According to r2SCAN-L, Si$_{\mathrm{C}}$ in V$_{3}$Zr$_{3}$C (space group No. 227) (1 in 4) (remark: doubtful: it includes the strain energy of another functional's geometry) has an energy of substitution of 1.9 eV. At the DFT-HSE06 level, the (100) surface of Al5P3As2 (space group C2) (8.8 Å film) (remark: doubtful: it includes the strain energy of another functional's geometry) shows a surface energy σ of 1.5 J/m². At the WC level, γ′-Ni3Al (space group Pm-3m) shows a near-Fermi-level density of states (DOS, window half-width ≈ 0.4 eV) of 0.940 states/eV per atom, a spin polarization near the Fermi level of -25.00 % and a maximum local spin moment of 0.263 Bohr magnetons. Experimentally, it has an ordered moment of 0.075 μB (cubic Cu3Au type (L1_2), for Ni, magnetisation). At the vdW-DF level, neutral O$_{\mathrm{i}}$ in PNO (space group No. 24) (48-atom cell, from the pure elements) (remark: doubtful: it includes the strain energy of another functional's geometry) shows an E$_{f}$ of 1.1 eV. According to DFT-HSE06, Cd$_{\mathrm{In}}$ (3-fold site) in In$_{2}$S (space group No. 166) (1 in 16) has a near-Fermi-level density of states (DOS, window half-width ≈ 0.4 eV) of 0.243 states/eV per atom. At the DFT-r2SCAN level, IrYO$_{4}$ (space group No. 14) shows a theoretical electronic band gap of 0.0 eV. At the HSE06+D3 level, PtZrSe$_{4}$ (space group No. 12) shows an a-axis lattice constant of 14.22 Å, a length of lattice vector b of 3.727 Å, a unit-cell parameter c of 12.43 Å, a theoretical density of 6.847 g/cm^3, a nearest-neighbor distance averaged over all atoms of 2.564 Å and a conventional unit cell angle β of 117.5 °. At the DFT-HSE06 level, the SrLiAs(010) surface (space group No. 62) (6.7 Å film) shows an E$_{vac}$ − E$_{CBM}$ of 2.0 eV. According to DFT-HSE06, the Pt$_{3}$CoFe$_{4}$(100) surface (space group No. 139) (7.5 Å film) (remark: doubtful: it includes the strain energy of another functional's geometry) has a surface energy σ of 2.0 J/m². According to DFT-PBEsol, Se$_{\mathrm{Te}}$ in Sc$_{2}$GeTe (space group No. 160) (1 in 7) has an energy of substitution of -0.6 eV. According to DFT-HSE06, the (110) surface of IrNiCu4 (space group P4/mmm) (9.2 Å film) has a near-Fermi-level density of states (DOS, window half-width ≈ 0.2 eV) of 0.614 states/eV per atom. At the DFT-HSE06 level, neutral V$_{\mathrm{P}}$ (4-fold site) in InCa$_{3}$Na$_{3}$P$_{4}$ (space group No. 186) (44-atom cell) (remark: doubtful: the moment doesn't fit the electron count, so bands are partly filled on this k-mesh) shows a theoretical largest gap near E$_{F}$ of 1.697 eV, a theoretical gap between the highest occupied and lowest unoccupied levels of 0.000 eV, a total spin magnetic moment of the cell of 0.502 Bohr magnetons and a maximum local spin moment of 0.012 Bohr magnetons.